DFT results

Calculations on MgO (Fm-3m) with revTPSS yield a volume of 9.4 Å³ per atom. As measured, it has a volume of 9.34 Å³/atom (296 K, diffraction).
With r2SCAN, we obtain for alpha-bismuth orthotantalate a volume of 13.9 Å³ per atom. Experiment gives it a volume of 13.72 Å³/atom (diffraction).
Calculations on dysprosium ferrite (Pnma, no. 62) with PBE+U yield a volume of 11.6 Å³ per atom. As measured, it has a volume of 11.31 Å³/atom (293 K, diffraction).
With vdW-DF2, we obtain for BaHgS2 (Pmc21) a volume of 30.9 Å³ per atom. When it is measured, the volume is 27.86 Å³/atom (296 K, diffraction).
Calculations on buetschliite (K₂CaC₂O₆) with HSE06 yield a volume of 14.0 Å³ per atom. Experiment gives K2CaC2O6 (R-3m) a volume of 13.83 Å³/atom (diffraction).
Calculations on gamma-silver monoiodide with LDA yield a volume of 32.0 Å³ per atom. As measured, it has a volume of 34.31 Å³/atom (diffraction).
Calculations on CuSCN (Pbca) with r2SCAN yield a volume of 16.2 Å³ per atom. In experiments on it, the volume is 16.53 Å³/atom (diffraction).
Calculations on A15 AuNb₃ with vdW-DF3-opt2 yield a volume of 17.6 Å³ per atom. Experimentally, it has a volume of 17.73 Å³/atom (diffraction).
With PBE+D3, we obtain for Ag₂GeS₃ (Cmc2₁, no. 36) a volume of 21.9 Å³ per atom. In the lab, it shows a volume of 22.06 Å³/atom (diffraction).
With HSE06, we obtain for Tl2Hg3Se4 (C2/c) a volume of 30.9 Å³ per atom. When it is measured, the volume is 27.26 Å³/atom (293 K, diffraction).
Calculations on linnaeite (cobalt(II,III) sulfide) with HSE06+D3 yield a volume of 15.0 Å³ per atom. In experiments on Co3S4 (Fd-3m), the volume is 14.84 Å³/atom (diffraction).
With r2SCAN+rVV10, we obtain for rocksalt europium monoselenide (Fm3̄m, no. 225) a volume of 28.1 Å³ per atom. When EuSe (Fm-3m) is measured, the volume is 29.66 Å³/atom (diffraction).
Calculations on monazite europium orthophosphate with r2SCAN+D4 yield a volume of 11.8 Å³ per atom. Measurements on it find a volume of 11.57 Å³/atom (diffraction).
Calculations on Zr5Pb3 (P63/mcm) with BLYP yield a volume of 25.0 Å³ per atom. When it is measured, the volume is 23.04 Å³/atom (diffraction).
With r2SCAN+D4, we obtain for AgTe (Pnma) a volume of 26.1 Å³ per atom. When it is measured, the volume is 25.74 Å³/atom (diffraction).
Calculations on LuLa₃Se₆ (Pnnm, no. 58) with vdW-DF2 yield a volume of 29.8 Å³ per atom. Measurements on it find a volume of 26.68 Å³/atom (193 K, diffraction).
Calculations on zinc indium telluride (I4̄, no. 82) with PBEsol yield a volume of 32.8 Å³ per atom.
Calculations on Cu₃BiS₃ (P2₁2₁2₁, no. 19) with HSEsol yield a volume of 18.8 Å³ per atom. In the lab, it shows a volume of 19.26 Å³/atom (diffraction).
With PBEsol, we obtain for bertrandite (Be₄Si₂O₉H₂) a volume of 8.9 Å³ per atom. Experiment gives Be4Si2O9H2 (Cmc21) a volume of 8.94 Å³/atom (diffraction).
With PBE0, we obtain for indium monoiodide (Cmcm, no. 63) a volume of 38.5 Å³ per atom. In the lab, it shows a volume of 37.20 Å³/atom (diffraction).
With BLYP, we obtain for δ-dierbium trisulfide a volume of 24.5 Å³ per atom. Experimentally, it has a volume of 22.95 Å³/atom (diffraction).
With r2SCAN+D4, we obtain for defect chalcopyrite HgIn2Te4 (I-4) a volume of 35.6 Å³ per atom. In the lab, it shows a volume of 33.81 Å³/atom (diffraction).
With revPBE+D3, we obtain for tetragonal CsAuBr3 perovskite (I4/mmm) a volume of 34.7 Å³ per atom.
Calculations on Na7Co2O6 (C2/c) with vdW-DF-cx yield a volume of 14.4 Å³ per atom. As measured, it has a volume of 14.47 Å³/atom (diffraction).
With r2SCAN+D3, we obtain for tetragonal potassium azide a volume of 15.9 Å³ per atom. Experiment gives it a volume of 16.62 Å³/atom (diffraction).
With MS2, we obtain for elpasolite cesium sodium iron chloride a volume of 27.8 Å³ per atom. Measurements on it find a volume of 27.64 Å³/atom (300 K, diffraction).
With PBEsol, we obtain for chromic chloride (C2/m, no. 12) a volume of 23.6 Å³ per atom. Measurements on CrCl3 (P3212) find a volume of 22.60 Å³/atom (diffraction).
Calculations on rhombohedral cesium tribromogermanate with HSEsol yield a volume of 34.7 Å³ per atom.
With revPBE+D3, we obtain for CdEuGeSe₄ (Ama2, no. 40) a volume of 25.9 Å³ per atom.
With PBE+D3, we obtain for face-centered cubic elemental lead a volume of 30.5 Å³ per atom. As measured, it has a volume of 30.32 Å³/atom (diffraction).
With r2SCAN, we obtain for Pb₄B₂O₁₀S (P2₁/c, no. 14) a volume of 14.7 Å³ per atom. Measurements on it find a volume of 14.55 Å³/atom (294 K, diffraction).
Calculations on titanite-type CaSi₂O₅ with BEEF-vdW yield a volume of 10.4 Å³ per atom. As measured, it has a volume of 10.00 Å³/atom (diffraction).